{"compound": "Cu1 Nd3 S7 Sn1", "space_group": "P63", "method": "HSE", "remark": "4f moments left out", "magnetic moment per atom [μB per atom]": 0.00}
{"compound": "cubic antiperovskite K3OBr", "method": "HSE", "calculated band gap [eV]": 2.20}
{"compound": "cubic perovskite caesium calcium fluoride", "space_group": "Pm-3m", "method": "a hybrid's calculation of manganese's light (HSE06 ΔSCF on r2SCAN+U's structure, scaled to measurement)", "Mn²⁺ emission energy [eV]": 2.301}
{"compound": "SrGaSn", "space_group": "P63/mmc", "method": "r2SCAN+rVV10", "V/N [Å³ per atom]": 28.0, "measured": "volume 27.91 Å³/atom (diffraction)"}
{"compound": "Sn", "space_group": "Fm-3m", "system": "(100) surface", "method": "r²SCAN", "surface formation energy [J m⁻²]": 0.34, "measured": "Sn (I41/amd): mean surface energy 0.685 J/m² (at the melting point)"}
{"compound": "In3AlP4", "space_group": "P-43m", "system": "Ge on P's site", "method": "r2SCAN, against HSE06's band edges", "defect donor level below the conduction band edge [eV]": 1.81, "energy of the defect's acceptor level (E_VBM = 0) [eV]": 0.64, "distance of the deepest charge transition level from the closer band edge [eV]": 0.64}
{"compound": "Ni7MnTa16O48", "space_group": "C2/m", "method": "r2SCAN+U", "calculated density [g/cm3]": 8.36, "E_hull (compound itself excluded from the hull) [meV atom⁻¹]": 2}
{"compound": "Al3 Zr5 (101)", "space_group": "I4/mcm", "method": "r²SCAN", "work function Φ [eV]": 3.73, "measured": "Al3 Zr5 (phase not stated): work function 3 eV (1550 K, approximate)"}
{"compound": "Bi2 S2 Se1", "space_group": "Pnma", "method": "HSE", "calculated band gap [eV]": 1.86}
{"compound": "Co2 Gd1 Ge2", "space_group": "I4/mmm", "method": "r²SCAN", "formation energy [eV/atom]": -0.52}
{"compound": "Sr7W4O19", "space_group": "C2/m", "system": "F on O's site", "method": "the study of a defect in HSE06 (with r2SCAN's lattice and size correction)", "HSE06 energy separation between the deepest defect level and the nearest band edge [eV]": 0.35, "HSE06 depth of the F donor level below the CBM [eV]": 0.35}
{"compound": "praseodymium indate perovskite", "method": "r²SCAN", "G-modulus [GPa]": 65, "modulus of elasticity in tension [GPa]": 171}
{"compound": "2H-AuAlO2", "method": "r2SCAN+rVV10", "calculated density [g/cm3]": 9.63, "E_hull (compound itself excluded from the hull) [meV atom⁻¹]": 19, "cohesive energy E_c [eV/atom]": 5.44}
{"compound": "Ag2Ga2TeSe3", "space_group": "C2", "system": "neutral Ag vacancy, Ag-rich", "method": "r2SCAN+rVV10", "ΔE_f [eV]": 0.49}
{"compound": "Mg1 Mn1 Te2", "space_group": "P-4m2", "system": "neutral missing Te atom", "method": "r2SCAN+rVV10", "change in net magnetic moment per vacancy [Bohr magnetons]": 0.00}
{"compound": "lead tetraborate (PbB4O7)", "space_group": "Pmn21", "method": "r²SCAN", "calculated density [g/cm3]": 5.85, "E_hull (compound itself excluded from the hull) [meV atom⁻¹]": -50, "cohesive energy E_c [eV/atom]": 6.38, "measured": "density 5.85 g/cm³"}
{"compound": "Ba3BiO6", "space_group": "P21/c", "method": "r²SCAN", "compression modulus [GPa]": 82}
{"compound": "Sc3 Sn7 (010)", "space_group": "Cmmm", "method": "r²SCAN", "surface formation energy [J m⁻²]": 0.57}
{"compound": "Gd3 O6 Y1", "space_group": "R-3", "method": "HSE06 (on a learned potential's structures, which DFT didn't relax again where its forces were small, with any size correction from that potential's own relaxations, and in HSE06's lattice)", "lowest barrier to long-range interstitial Cu migration with the HSE06 hybrid functional [eV]": 0.907}
{"compound": "As1 In1 Te1", "space_group": "Pnma", "method": "r2SCAN+rVV10", "formation energy [eV/atom]": -0.24}
{"compound": "As24 Co23 Pd1 Rh24", "space_group": "Pm", "method": "r²SCAN", "V/N [Å³ per atom]": 13.0}
{"compound": "As6 Ca5 Sn2", "space_group": "Pbam", "system": "start: r²SCAN", "method": "G0W0 from r2SCAN", "lowest direct r2SCAN+G0W0 bandgap [eV]": 1.09, "offset of the smallest direct gap above the band gap in G0W0 starting from r2SCAN [eV]": 0.08}
{"compound": "CO2", "space_group": "P42/mnm", "method": "rev-vdW-DF2", "calculated density [g/cm3]": 1.64, "E_hull (compound itself excluded from the hull) [meV atom⁻¹]": 7, "measured": "CO2 (dry ice, Pa-3): density 1560 kg/m³"}
{"compound": "Cs2 Se4 Zn1 Zr1", "space_group": "Fddd", "method": "r2SCAN+rVV10", "formation energy [eV/atom]": -1.40}